{"compound": "cubic Mg₁₅PtS₁₆", "space_group": "Im-3m, #229", "method": "r²SCANh", "cell volume per atom [Å³/atom]": 17.6}
{"compound": "monoclinic Y₂O₂(O₂)", "space_group": "C2/m, #12", "method": "r²SCAN+U, at the ground state's structure", "estimated depth of the Ce³⁺ 5d level below the conduction band edge [eV]": 0.38}
{"compound": "trigonal Nd₂CuIn₃", "space_group": "P3m1, #156", "method": "DFT-r2SCAN", "formation energy from the elements [eV atom⁻¹]": -0.56}
{"compound": "eta-carbide-type Ti₃Cu₃O(1 1 1) slab", "method": "DFT-r2SCAN", "fluorine adsorption energy calculated with the r²SCAN functional [eV]": -2.908}
{"compound": "WMo", "space_group": "Fd-3m", "system": "interstitial F", "method": "DFT-r2SCAN", "binding energy of a single interstitial F atom [eV]": -2.03, "V(host + one F atom) − V(host) [Å3]": 11.9, "change in total magnetic moment of the cell on adding one F atom [μB]": 0.00}
{"compound": "trigonal Sc₃Mg₂Os(0001) slab", "space_group": "P-3m1, #164", "method": "DFT-r2SCAN", "WF [eV]": 3.60}
{"compound": "orthorhombic LaCu₅In", "space_group": "Pnnm, #58", "method": "DFT-r2SCAN", "magnetization M [μ_B/atom]": 0.00}
{"compound": "Cu3AsTe4", "space_group": "I-42m", "system": "interstitial N", "method": "r²SCAN+rVV10", "binding energy of a single interstitial N atom [eV]": -2.30, "V(host + one N atom) − V(host) [Å3]": 7.7, "change in total magnetic moment of the cell on adding one N atom [μB]": 0.00}
{"compound": "Sc2ZrTe4", "space_group": "C2/m", "method": "DFT-r2SCAN", "cell volume per atom [Å³/atom]": 28.7}
{"compound": "tetragonal Cu₂Sn", "space_group": "P4/nmm, #129", "method": "r²SCAN+rVV10", "magnetization M [μ_B/atom]": 0.00}
{"compound": "tetragonal SrIr₂Si₂(0 0 1) slab", "space_group": "I4/mmm, #139", "method": "DFT-r2SCAN", "remark": "on (001), C next to Sr, H to Si and Sr", "r²SCAN barrier height ΔE‡ for dissociating adsorbed CH₄ [eV]": 1.30, "DFT-r2SCAN reaction barrier for CH₄ dissociation starting from the free molecule and clean surface [eV]": 1.166, "transition-state (TS) energy for CH₄ splitting at the r2SCAN level [eV]": 1.17}
{"compound": "Y3GaS6", "space_group": "Cmc21", "experiment": "band gap 2.88 eV (powder, optical absorption edge)", "method": "DFT-HSE06", "theoretical energy gap [eV]": 3.09}
{"compound": "Li2HfWO6", "space_group": "R3", "method": "TASK", "theoretical energy gap [eV]": 4.09}
{"compound": "tetragonal Ti₄ZnIn₃", "space_group": "P4/mmm, #123", "method": "DFT-r2SCAN", "formation energy from the elements [eV atom⁻¹]": -0.26}
{"compound": "trigonal Y₃C₂", "space_group": "P-3m1, #164", "method": "DFT-r2SCAN", "ρ_calc [g/cm^3]": 4.54, "energy relative to competing phases [meV per atom]": 11, "cohesive energy (E_coh) [eV atom⁻¹]": 5.95, "electronic DOS g(EF) [per eV per atom]": 0.33}
{"compound": "Ca3Bi2Sb", "space_group": "P63/mcm", "method": "r²SCAN+rVV10", "cell volume per atom [Å³/atom]": 33.5}
{"compound": "HoVO4", "space_group": "I41/a", "method": "TASK", "remark": "4f levels left out", "theoretical energy difference ΔEg between the smallest direct and fundamental band gaps in TASK [eV]": 0.00}
{"compound": "monoclinic Cu₂CdGeTe₂S₂", "space_group": "C2, #5", "method": "DFT-HSE06", "theoretical minimum direct band gap [eV]": 1.05, "theoretical band gap with SOC [eV]": 0.96}
{"compound": "orthorhombic AgC₄N₃", "space_group": "Ima2, #46", "method": "HSE06+D3", "magnetization M [μ_B/atom]": 0.00}
{"compound": "triclinic Sc₂₄Al₄₀O₉₅S", "space_group": "P1, #1", "method": "DFT-r2SCAN", "electronic contribution to the dielectric constant from r2SCAN": 3.74}
{"compound": "RuSn", "space_group": "P213", "method": "DFT-r2SCAN", "theoretical energy gap [eV]": 0.09}
{"compound": "Mn3Fe2", "space_group": "R-3m", "method": "DFT-r2SCAN", "cell volume per atom [Å³/atom]": 13.5}
{"compound": "tetragonal BaZnBiAs", "space_group": "I4/mmm, #139", "method": "DFT-r2SCAN", "magnetization M [μ_B/atom]": 0.00}
{"compound": "orthorhombic CaRh₂O₄", "space_group": "Pnma, #62", "method": "the study of doping limits (r²SCAN, against HSE06's band edges)", "n-type doping limit below the CBM [eV]": 0.90, "p-type pinning energy relative to the VBM [eV]": -2.12}
{"compound": "monoclinic Lu₂MoO₆", "space_group": "C2/c, #15", "system": "gap: HSE06, wavelength: 589, thickness: 500", "method": "r²SCAN with independent particles and HSE06's gap, at 589 nm", "refractive index n at 589 nm (below the direct band gap)": 2.24, "birefringence at 589 nm (if below the direct band gap)": 0.127}
{"compound": "tetragonal MnNi₂", "space_group": "I4₁/amd, #141", "method": "DFT-r2SCAN", "bulk modulus [GPa]": 174}
{"compound": "Co8GaO4(PO4)3F4", "space_group": "P1", "method": "r²SCAN+U", "bulk modulus [GPa]": 130}
{"compound": "tetragonal CuAl₈", "space_group": "I4/mmm, #139", "method": "DFT-r2SCAN", "shear modulus [GPa]": 50, "Young's modulus E [GPa]": 129}
{"compound": "tetragonal CuZnS₂", "space_group": "I-42d, #122", "method": "DFT-HSE06", "theoretical energy gap [eV]": 0.00}
{"compound": "BaLa2PtO5", "space_group": "P4/mbm", "method": "r²SCAN+rVV10", "magnetization M [μ_B/atom]": 0.00}
{"compound": "orthorhombic Rh₅Al₂Si", "space_group": "Pbam, #55", "method": "r²SCAN, from the Fermi surface", "average Drude plasma frequency [eV]": 2.68}
{"compound": "Ti3GaC2", "space_group": "P63/mmc", "system": "interstitial O", "method": "DFT-r2SCAN", "binding energy of a single interstitial O atom [eV]": 2.93, "V(host + one O atom) − V(host) [Å3]": 10.5, "change in total magnetic moment of the cell on adding one O atom [μB]": 0.00}